r2SCAN+U run on cubic cobalt(II) oxide (F-43m, #216) finished: calculated smallest direct band-gap energy Eg,dir = 1.48 eV
r2SCAN+D4 run on (C4H7N)2(Br2) (C2/m) finished: calculated smallest direct band-gap energy Eg,dir = 2.75 eV
HSE06 run on cubic barium telluride (Pm-3m, #221) finished: calculated smallest direct band-gap energy Eg,dir = 1.72 eV
r2SCAN+rVV10 run on UTe2I2 (C2/m) finished: calculated smallest direct band-gap energy Eg,dir = 0.83 eV
HSE06 run on monoclinic LuYTaVO8 (C2, #5) finished: calculated smallest direct band-gap energy Eg,dir = 4.25 eV
r2SCAN+rVV10 run on monoclinic cesium iron sulfide (Cs3FeS3) (C2/m, #12) finished: calculated smallest direct band-gap energy Eg,dir = 1.70 eV
r2SCAN run on tetragonal copper zinc oxide (Cu2ZnO4) (I41/amd, #141), spin-unpolarized finished: calculated smallest direct band-gap energy Eg,dir = 0.84 eV
HSE06 run on rhombohedral magnesium tungsten oxide (Mg3WO6) (R-3, #148) finished: calculated smallest direct band-gap energy Eg,dir = 4.91 eV
HSE06 run on monoclinic tungsten molybdenum oxide (WMoO6) (P2/c, #13) finished: calculated smallest direct band-gap energy Eg,dir = 2.63 eV, ρ = 5.60 g/cm³
HSE06 run on trigonal IrTeCl (P-3, #147) finished: calculated smallest direct band-gap energy Eg,dir = 1.70 eV
HSE06 run on monoclinic Cu2HgSCl2 (C2/m, #12) finished: calculated smallest direct band-gap energy Eg,dir = 1.98 eV
r2SCANh run on Na3AlP2 (Ibam) finished: calculated smallest direct band-gap energy Eg,dir = 2.62 eV, ρ = 1.96 g/cm³, energy relative to competing phases = -69 meV/atom; vs experiment: density 1.94 g/cm³ (orthorhombic, X-ray density)
HSE06 run on trigonal potassium sulfite (P-3m1, #164) finished: calculated smallest direct band-gap energy Eg,dir = 6.57 eV
HSE06 run on triclinic thallium difluorophosphate (P-1, #2) finished: calculated smallest direct band-gap energy Eg,dir = 5.51 eV
PBE run on triclinic BaGa2SiS6 (P1, #1) finished: calculated smallest direct band-gap energy Eg,dir = 3.03 eV; vs experiment: BaGa2SiS6 (alloy, R3): band gap 3.75 eV
HSE06 run on Na4AgBr5 (I4/mmm) finished: calculated smallest direct band-gap energy Eg,dir = 4.65 eV
r2SCAN+U run on Ba4Mn2Nb2O11 (I4/mmm) finished: calculated smallest direct band-gap energy Eg,dir = 1.97 eV
HSE06 run on Ca3LaAs3 (R3c) finished: calculated smallest direct band-gap energy Eg,dir = 1.63 eV
HSE06 run on Cs4BiSbCl12 (P4/mmm) finished: calculated smallest direct band-gap energy Eg,dir = 1.48 eV
HSEsol run on NiAs-type magnesium polonide finished: calculated smallest direct band-gap energy Eg,dir = 0.94 eV, ρ = 6.91 g/cm³, energy relative to competing phases = -348 meV/atom; vs experiment: density 6.7 g/cm³ (NiAs type, calculated from lattice parameters)
r2SCAN run on orthorhombic rubidium cobalt manganese sulfide (Rb2CoMn2S4) (C222, #21) finished: calculated smallest direct band-gap energy Eg,dir = 1.18 eV
HSE06 run on Tl4WO5 (F-43m) finished: calculated smallest direct band-gap energy Eg,dir = 3.70 eV
HSE06 run on trigonal SrBe2(PO4)2 (P321, #150) finished: calculated smallest direct band-gap energy Eg,dir = 7.90 eV
HSE06 run on HfClF3 (P21/c) finished: calculated smallest direct band-gap energy Eg,dir = 6.49 eV